Calculated properties

According to a hybrid's calculation of manganese's light (HSE06 ΔSCF on r2SCAN+U's structure, scaled to measurement), BaO₃Zn₂ in Immm has a Mn²⁺ emission energy of 1.629 eV.
According to a hybrid's calculation of manganese's light (HSE06 ΔSCF on r2SCAN+U's structure, scaled to measurement), BaO₇P₂Zn in P-1 has a Mn²⁺ emission energy of 1.778 eV.
According to a hybrid's calculation of manganese's light (HSE06 ΔSCF on r2SCAN+U's structure, scaled to measurement), LiCaGaF6 in P-31c has a Mn²⁺ emission energy of 2.448 eV.
At the a hybrid's calculation of manganese's light (HSE06 ΔSCF on r2SCAN+U's structure, scaled to measurement) level, ilmenite-type MgO₃Si shows a Mn²⁺ emission energy of 1.753 eV.
At the a hybrid's calculation of manganese's light (HSE06 ΔSCF on r2SCAN+U's structure, scaled to measurement) level, Cd₂MgS₃ in Cmc2₁ shows a Mn²⁺ emission energy of 2.209 eV.
At the a hybrid's calculation of manganese's light (HSE06 ΔSCF on r2SCAN+U's structure, scaled to measurement) level, ordered Mg₀.₅Zn₀.₅S in P-4m2 shows a Mn²⁺ emission energy of 2.181 eV.
At the a hybrid's calculation of manganese's light (HSE06 ΔSCF on r2SCAN+U's structure, scaled to measurement) level, GaMg₂O₆Sb in R3 shows a Mn²⁺ emission energy of 1.779 eV.
According to a hybrid's calculation of manganese's light (HSE06 ΔSCF on r2SCAN+U's structure, scaled to measurement), Cd₂O₄Ti in Fd-3m has a Mn²⁺ emission energy of 1.775 eV.